Y2O2Te (I4/mmm), Pb substituting for Y, 25% Pb; r²SCAN; lattice parameter along the a axis 3.945 angstrom; lattice parameter c 13.34 angstrom; ⟨d⟩ from the doped site to its 4 NNs 2.410 angstrom; per-atom volume change ΔV/V_0 8.142 %
TiMoSSe3 (#156); PBE+D3(BJ); lattice parameter along the a axis 3.319 angstrom; lattice parameter c 24.74 angstrom
ordered Hg0.5Zn0.5Te (#115), In(Zn) defect, 12.5% In; PBE; lattice parameter along the a axis 4.550 angstrom; lattice parameter c 6.521 angstrom; ⟨d⟩ from the doped site to its 4 NNs 2.886 angstrom; per-atom volume change ΔV/V_0 2.165 %
ZrGe5N8 (#166); LDA; lattice parameter along the a axis 5.916 angstrom; lattice parameter c 14.45 angstrom
WMoSe4 (P-6m2); rev-vdW-DF2; lattice parameter along the a axis 3.302 angstrom; lattice parameter c 13.06 angstrom
HfSeTe (#156); PBE+D3(BJ); lattice parameter along the a axis 3.798 angstrom; lattice parameter c 6.381 angstrom; crystallographic density D_x 8.023 g cm⁻³; ⟨d_NN⟩ 2.736 angstrom; average interlayer spacing 6.381 angstrom
IrPtSi2, thin film exposing the (100) face, about 7 Å thick (on the ordered crystal's own axes); LDA; lattice parameter along the a axis 5.409 angstrom; unit-cell edge length b 6.003 angstrom; ⟨d_NN⟩ 2.339 angstrom; z_max − z_min of the atomic positions 5.239 angstrom
B1 YN; PBE; lattice parameter along the a axis 4.905 angstrom; crystallographic density D_x 5.794 g cm⁻³; ⟨d_NN⟩ 2.452 angstrom; average bond length from N to its 6 closest atoms 2.452 angstrom [experimental value: a = 4.877 Å (NaCl type, 296 K), density 5.9 g/cm³ (cubic, theoretical (fully dense) density)]
Ga3Sb2As (#8); r²SCAN; lattice parameter along the a axis 7.319 angstrom; unit-cell edge length b 12.68 angstrom; lattice parameter c 4.229 angstrom; crystallographic density D_x 5.470 g cm⁻³; ⟨d_NN⟩ 2.527 angstrom; average bond length from As to its 4 closest atoms 2.487 angstrom
ordered Cd0.25Zn0.75O (#8); PBE; lattice parameter along the a axis 12.36 angstrom; unit-cell edge length b 3.352 angstrom; lattice parameter c 11.73 angstrom
Ta3CN2 (Amm2); PBE; lattice parameter along the a axis 2.933 angstrom; unit-cell edge length b 9.221 angstrom; lattice parameter c 5.215 angstrom; crystallographic density D_x 13.73 g cm⁻³; ⟨d_NN⟩ 2.100 angstrom; shortest interatomic distance 2.046 angstrom
ordered AlSe0.75S0.25 (#156); PBE+D3(BJ); lattice parameter along the a axis 3.689 angstrom; lattice parameter c 16.21 angstrom
NbWSTe3 (#156); rev-vdW-DF2; lattice parameter along the a axis 3.474 angstrom; lattice parameter c 13.76 angstrom
CaScPt4 (#216), Ti(Ca) defect, 1 in 4; PBEsol; lattice parameter along the a axis 7.468 angstrom; ⟨d⟩ from the doped site to its 16 NNs 3.095 angstrom; per-atom volume change ΔV/V_0 -1.740 %
Hf3Ti3N4 (R32); PBEsol; lattice parameter along the a axis 5.351 angstrom; lattice parameter c 14.83 angstrom
wurtzite AlN (P63mc); PBEsol; lattice parameter along the a axis 3.113 angstrom; lattice parameter c 4.983 angstrom [experimental value: a = 3.112, c = 4.981 Å (wurtzite)]
WB4 (#71), under +1.5% of biaxial strain in the (001) plane; PBEsol; lattice parameter along the a axis 3.002 angstrom; unit-cell edge length b 5.026 angstrom; lattice parameter c 5.753 angstrom
ordered Zr0.5Ti0.5O2 (#119), Nb(Ti) defect, under -1% of biaxial strain in the (001) plane, 1 in 5; LDA; lattice parameter along the a axis 3.822 angstrom; lattice parameter c 10.28 angstrom; ⟨d⟩ from the doped site to its 6 NNs 1.977 angstrom; per-atom volume change ΔV/V_0 1.048 %
SnGe6C (#156), In(Sn) defect, 1 in 4; PBEsol; lattice parameter along the a axis 3.878 angstrom; lattice parameter c 12.94 angstrom; ⟨d⟩ from the doped site to its 3 NNs 2.356 angstrom; per-atom volume change ΔV/V_0 -0.191 %
rock-salt BaS; PBEsol; lattice parameter along the a axis 6.331 angstrom; crystallographic density D_x 4.433 g cm⁻³; ⟨d_NN⟩ 3.166 angstrom; average bond length from S to its 6 closest atoms 3.166 angstrom [experimental value: a = 6.381 Å (NaCl (B1) type), density 4.3 g/cm³ (cubic, 293 K)]
BP (#166); PBE; lattice parameter along the a axis 3.221 angstrom; lattice parameter c 15.78 angstrom
Zr3CN2 (#164); PBEsol; lattice parameter along the a axis 3.253 angstrom; lattice parameter c 7.936 angstrom
CdSnF6 (#148), under +3% of biaxial strain in the (0001) plane; PBE; lattice parameter along the a axis 5.812 angstrom; lattice parameter c 14.47 angstrom [experimental value: unstrained CdSnF6 (R-3): a = 5.37, c = 14.47 Å (diffraction)]
Y3Au4 (#148); r²SCAN; lattice parameter along the a axis 13.42 angstrom; lattice parameter c 6.016 angstrom [experimental value: a = 13.366, c = 5.964 Å (296 K, X-ray diffraction)]
YCo4Si (#187), Bi(Si) defect, 25% Bi; PBE; lattice parameter along the a axis 5.120 angstrom; lattice parameter c 3.796 angstrom; ⟨d⟩ from the doped site to its 6 NNs 2.582 angstrom; per-atom volume change ΔV/V_0 4.637 %
alpha-cristobalite SiO2 (P43212), B substituting for Si, 12.5% B; PBEsol; lattice parameter along the a axis 4.935 angstrom; lattice parameter c 6.784 angstrom; ⟨d⟩ from the doped site to its 4 NNs 1.456 angstrom; per-atom volume change ΔV/V_0 -5.973 %
MoSi3C4 (#8); PBE; lattice parameter along the a axis 20.83 angstrom; unit-cell edge length b 3.151 angstrom; lattice parameter c 5.524 angstrom
ordered LuAlGe0.5Si0.5 (#44); PBEsol; lattice parameter along the a axis 3.957 angstrom; unit-cell edge length b 3.983 angstrom; lattice parameter c 14.65 angstrom; crystallographic density D_x 7.255 g cm⁻³; ⟨d_NN⟩ 2.583 angstrom; shortest interatomic distance 2.353 angstrom
InGaAlAs3 (#44), Se(As) defect (next to 2 Al and 2 In), 6.67% Se; r²SCAN; lattice parameter along the a axis 4.123 angstrom; unit-cell edge length b 4.124 angstrom; lattice parameter c 17.57 angstrom; ⟨d⟩ from the doped site to its 4 NNs 2.646 angstrom; per-atom volume change ΔV/V_0 1.212 %
Bi3SbSe6, sheet; LDA; lattice parameter along the a axis 4.053 angstrom; unit-cell edge length b 7.029 angstrom; z_max − z_min of the atomic positions 6.935 angstrom
Si4GeC3 (#215), B(Ge) defect, 1 in 4; PBEsol; lattice parameter along the a axis 4.606 angstrom; ⟨d⟩ from the doped site to its 4 NNs 1.920 angstrom; per-atom volume change ΔV/V_0 -3.778 %
ordered PbS0.5Se0.5 (#123); PBEsol; lattice parameter along the a axis 4.248 angstrom; lattice parameter c 6.009 angstrom